At the BLYP level, Sn3Ge3N8 [Pm] (ε_biax = +1.5% in the (001) plane) shows a mean electron effective mass of 0.15 electron masses. At the HSE06@PBE level, MgZnO2 [P3m1] (ε_biax = +1% in the (0001) plane) shows a calculated smallest direct gap of 3.445 eV. In the lab, MgZnO2 (alloy, P63mc) shows a band gap of 4.5 eV (film). At the HSE level, InGa2Al3As2P4 [P1] shows a calculated band gap of 2.1 eV. According to PBE+D3(BJ), PbSiAs2 [R3m] (ε_biax = -1.5% in the (0001) plane) has a mean in-plane stress, positive in tension of -0.043 GPa. According to SevenNet-0 (machine-learned potential), lead fluorosilicate [R-3] has a lowest optical phonon at the zone centre (negative if imaginary) of 83.23 cm⁻¹. At the GGA-PBEsol level, ZrSiGe2 [Pmm2] (remark: without LO-TO splitting) shows a highest zone-center phonon frequency of 351 cm⁻¹. According to SCAN, NbMoC2 [Pmm2] (ε_biax = +0.5% in the (001) plane) has a calculated band gap of 0.0 eV. According to DFT-LDA, TiW2HfSi4 [Pmm2] ((001) in-plane biaxial strain of +2.4%, no out-of-plane cell relaxation) has a density of states within about 0.2 eV of the Fermi level of 0.413 states/eV per atom and a mean in-plane stress, positive in tension of 10.10 GPa. At the SevenNet-l3i5 (machine-learned potential) level, In2GaAlS6 [P-6m2] shows a lowest optical phonon at the zone centre (negative if imaginary) of -96.46 cm⁻¹. At the r²SCAN level, SrReO3 [P63mc] shows a density of states within about 0.2 eV of the Fermi level of 0.423 states/eV per atom. According to r²SCAN, NbIrAl2 [I-4m2] has a density of states within about 0.2 eV of the Fermi level of 0.574 states/eV per atom and a mean Fermi velocity of 3.632 10⁵ m/s. According to GGA-PBE, NiMn2Se4 [Fd-3m] (-1.5% uniaxial strain along [001]) (remark: doubtful) has a density of states within about 0.4 eV of the Fermi level of 0.561 states/eV per atom, a spin polarisation near the Fermi level of 19.20 %, a largest spin moment on one atom of 3.163 μB, an energy relative to the unstrained cell of 1.106 meV/atom and a uniaxial stress, positive in tension of -1.126 GPa. At the DFT-LDA level, Ru4GeSi3 [R3] shows a formation energy of -0.6 eV per atom. According to GGA-PBEsol, ZrHf3O8 [C222] has a mean electron effective mass of 0.61 electron masses. At the GGA-PBEsol level, MoPt2Si3 [Pmc21] shows a volume of 15 Å³ per atom. When it is measured, the volume is 14.57 Å³/atom (293 K, diffraction). According to vdW-DF, NaCuB2Te4 [I422] (at 8 GPa) has a density of states within about 0.2 eV of the Fermi level of 0.108 states/eV per atom. According to MS2, TiPd2Zn [Fm-3m] (remark: doubtful: it includes the strain energy of another functional's geometry) has a formation energy of -0.6 eV per atom. At the SevenNet-l3i5 (machine-learned potential) level, Cu4InGa3O8 [P-3m1] (ε_biax = +2% in the (10-10) plane) shows an energy relative to the unstrained cell of 9.103 meV/atom and a mean in-plane stress, positive in tension of 5.891 GPa. At the WC level, zinc blende SiGe shows a mean electron effective mass of 0.26 electron masses. According to PET-OMat-S (machine-learned potential), NiIn2SnO6 [P-6m2] (ε_biax = +1.2% in the (0001) plane) has an energy relative to the unstrained cell of 2.928 meV/atom and a mean in-plane stress, positive in tension of 2.913 GPa. At the r²SCAN level, Mn3PtN [R-3m] (at 16 GPa) shows a density of states within about 0.4 eV of the Fermi level of 0.784 states/eV per atom and a largest spin moment on one atom of 2.697 μB. At the PET-OMat-S (machine-learned potential) level, alpha-chromium shows a bulk modulus of 204 GPa. Experimentally, Cr (Im-3m) has a bulk modulus of 160.1 GPa (293 K). According to optB88-vdW, Zr5AsPTe4 [R3m] has a density of states within about 0.4 eV of the Fermi level of 0.331 states/eV per atom. At the DFT-LDA level, InGa3Se2S2 [P3m1] (ε_biax = +2% in the (0001) plane) shows a mean electron effective mass of 0.09 electron masses.